Calculated properties

| crystal | space group | case | functional | remark | V/N [Å³/atom] | expt. |
|---|---|---|---|---|---|---|
| SrHfSn2O6 | F-43m | - | DFT-HSE06 | - | 13.6 | - |
| Mo₂IrAg₂Pt₃ | #25 | -3% uniaxial strain along [001] | DFT-PBEsol | - | 15.0 | - |
| wurtzite magnesium telluride | - | -3% uniaxial strain along [11-20] | DFT-PBEsol | - | 33.1 | unstrained MgTe (P63mc): volume = 32.42 Å³/atom (diffraction) |
| Ag2ZnSiS4 | Pc | at 3 GPa | DFT-PBEsol | - | 19.4 | - |
| Sc₃Cu₂Ag₃ | #189 | - | DFT-PBEsol | - | 17.5 | - |
| CClN | #59 | - | PET-OMat-S+D3(BJ) (machine-learned potential) | - | 20.3 | volume = 21.63 Å³/atom (diffraction) |
| HfGe | #62 | - | DFT-PBEsol | - | 17.8 | - |
| TlInF₆ | #148 | - | DFT-PBEsol | - | 15.3 | - |
| 3R-copper indium oxide | - | - | DFT-PBEsol | - | 13.7 | volume = 13.60 Å³/atom (diffraction) |
| Al3Ni4 | I4/mmm | - | DFT-HSE06 | - | 11.9 | - |
| YbMn₂Ge₂ | #139 | -1.6% biaxial strain in the (001) plane | DFT-r2SCAN | not the ground state | 18.3 | unstrained YbMn2Ge2 (I4/mmm): volume = 17.89 Å³/atom (diffraction) |
| AuAlGeSe₄ | #82 | - | DFT-HSE06 | - | 25.1 | - |
| ordered Sc₂Si₀.₅Ge₀.₅S | #10 | - | AM05 | - | 18.6 | - |
| W₅Ag₃ | #12 | - | DFT-r2SCAN | - | 16.4 | - |
| Cs3ReO4 | I-42m | - | DFT-r2SCAN | - | 24.1 | - |
| NiCo4Pd | P3m1 | - | EAM (force field) | - | 11.8 | - |